DFT-r2SCAN gives ThPtSi in F-43m, cubic (without spin polarization) a crystal density of 10.62 g/cm^3 and an E_coh of 6.41 eV per atom.

DFT-r2SCAN predicts that YZr4N6 in Cmcm, orthorhombic has a modulus of rigidity of 127 GPa and a Young's modulus of elasticity of 320 GPa.

DFT (LDA) gives Ni2SiP3 in R-3, rhombohedral a volume of 13 Å^3/atom.

the study of a defect in DD-RSH-CAM (on r²SCAN's structures) gives an O-site vacancy in monoclinic Y2O3 an anion vacancy donor level below the conduction band minimum (DD-RSH-CAM) of 1.75 eV, a defect acceptor ionization energy EA − EV from DD-RSH-CAM of 6.09 eV and a DD-RSH-CAM depth of the defect's deepest level from the nearer band edge of 2.32 eV.

DFT-r2SCAN predicts that Co5Au2Al6 in R-3m, rhombohedral has a largest atomic magnetic moment of 1.14 μ_B, a Js of 0.00 T, an absolute spin polarisation at the Fermi level of 0.00 % and a magnetic energy difference ΔE = E_other − EFM (lowest-energy other order) of -42 meV per magnetic atom.

DFT-r2SCAN predicts that SnF3 in C2/c, monoclinic has a magnetization M of 0.0 μB per atom.

DFT-r2SCAN gives TbHoIn2O6 in Pmc21 a volume of 13 Å^3/atom.

DFT-r2SCAN predicts that SrLuCuS3 in Cmcm has a volume of 21 Å^3/atom. As measured, it has a volume of 21.15 Å³/atom (298 K, diffraction).

DFT-r2SCAN gives the (01-15) surface of MnRh2GaAl3 in R3m, rhombohedral (remark: on the second side of (01−15), next to Mn and Rh) an adsorption energy ΔE_ads of H2 dissociated into neighboring fragments, calculated with r2SCAN of -0.82 eV.

DFT-r2SCAN gives CsLi6Ti12B32 in P6/mmm, hexagonal a volume of 10 Å^3/atom.

r²SCAN+rVV10 predicts that CsSc12In11Ta4Se36 in C2/m, monoclinic has a crystal density of 4.94 g/cm^3, an energy above the lowest-energy combination of other phases of 124 meV/atom and an E_coh of 4.53 eV per atom.

DFT-r2SCAN gives the (210) surface of ordered Hg0.5Zn0.5AsP in P2_1/c, monoclinic a surface formation energy of 0.4 J/m².